Computed values

monoclinic Sc5Bi2Sb2Te in C2/m by r2SCAN => density of states within about 0.4 eV of the Fermi level 0.328 states/eV per atom, energy of mixing from Sc5Bi4Te and Sc5Sb4Te in the I4/m structure 0.907 meV/atom
monoclinic SnGe11 in Pm, Va(Ge)^0 center (site 2 of 11), 24-atom supercell by PBEsol (remark: doubtful: a label or description may not fit the structure that was computed) => density of states within about 0.4 eV of the Fermi level 0.221 states/eV per atom
A15 V3Pt in Pm-3n, Pb(Pt) center, substituted fraction x = 1/8 by r2SCAN+rVV10 => substitution energy 2.8 eV
orthorhombic TiRu3P2 in Pmc2_1, Va(Ru)^0 center (site 2 of 3), 24-atom supercell by HISS => density of states within about 0.4 eV of the Fermi level 0.299 states/eV per atom
orthorhombic KNa2P in Pmmn by PBEsol+D3(BJ) (remark: doubtful: it includes the strain energy of another functional's geometry) => formation energy -0.4 eV/atom
monoclinic NaCu3ZrTeSeS2 in Cm by r2SCAN => hole mass (harmonic mean over directions) 0.685 m_e, shear modulus (Hill average) 21.47 GPa, Young's modulus (Hill average) 54.88 GPa, Poisson's ratio (Hill average) 0.278, longitudinal speed of sound in a polycrystal 3.841 km/s, transverse speed of sound in a polycrystal 2.129 km/s
Ca4BiTe2Br in I4/mmm, Sb substituting for Te, 1 in 10 by PBEsol => substitution energy 2.0 eV
Ba2Mg3Al in R-3m, neutral Ba-on-Mg antisite, 24-atom cell, from the pure elements by AM05 (remark: doubtful: it includes the strain energy of another functional's geometry) => formation energy 0.6 eV
cubic SrTiO3 in Pm-3m, Y substituting for Ti, 1 in 8 by MS0 (remark: doubtful: it includes the strain energy of another functional's geometry) => substitution energy 3.4 eV
triclinic LaZnGa3 in P-1 by OFR2 => density of states within about 0.4 eV of the Fermi level 0.321 states/eV per atom
zinc-blende aluminum arsenide in F-43m, (110) surface, 10.0 Å thick film by r2SCAN => computed smallest direct gap 1.602 eV; vs experiment: bulk AlAs (zincblende, F-43m): smallest direct gap = 3.02 eV (300 K, earlier measurement quoted from literature)
Cr2PdTe6, Va(Cr)^0 center in a sheet, 36-atom supercell by HSE06 (remark: doubtful: the moment doesn't fit the electron count, so bands are partly filled on this k-mesh) => computed gap between filled and empty levels 0.000 eV, net spin moment of the cell 19.71 μB, largest spin moment on one atom 3.327 μB
monoclinic barium orthotitanate by DD-RSH-CAM => computed widest gap near the Fermi level 7.332 eV, computed gap between filled and empty levels 7.332 eV
cubic In3Se4 in P-43m by LDA => formation energy -0.4 eV/atom
triclinic ZrTi4VN6 in P1, neutral vanadium on the titanium site (site 2 of 4), vs. pure elements, 36 atoms/cell by r2SCAN+SOC (remark: doubtful: it includes the strain energy of another functional's geometry) => formation energy 1.5 eV
Au6Ag2Ge in Cmmm by HISS => computed band gap 0.0 eV
ZrTi3Te8, I(Te) center (next to 3 Ti) in a sheet, substituted fraction x = 1/24 by r2SCAN (remark: doubtful) => work function 4.8 eV
tetragonal La4CoBi2 in I4/mmm, (100) surface, 9.9 Å thick film by r2SCAN => density of states within about 0.2 eV of the Fermi level 0.881 states/eV per atom
rhombohedral YSc2N in R-3m, (11-20) surface, 8.1 Å thick film by HSE06 => work function 3.1 eV
hexagonal BaIrO3 (barium iridate) in P6_3mc by r2SCAN+D3(BJ) => formation energy -1.8 eV/atom
rhombohedral MgMnC2O6 in R-3 by r2SCAN => lattice constant a 4.703 Å, lattice constant c 15.26 Å
monoclinic LaP2 (lanthanum diphosphide) in Cc, Zr(La) center (site 2 of 4), substituted fraction x = 1/8 by WC => computed widest gap near the Fermi level 0.343 eV, computed gap between filled and empty levels 0.000 eV
tetragonal CaAl2Se4 in I422, (100) surface, 11.2 Å thick film by HSE06 => mean distance to the nearest neighbour 2.498 Å, distance between the film's outermost nuclei 10.30 Å, shortest distance between two atoms 2.384 Å
Mg3BN3 in P4/mmm, Si substituting for B, 1 in 8 by r2SCAN => lattice constant a 3.088 Å, lattice constant c 7.860 Å, mean distance from the doped site to its 2 nearest neighbours 1.650 Å, change in volume per atom 0.427 %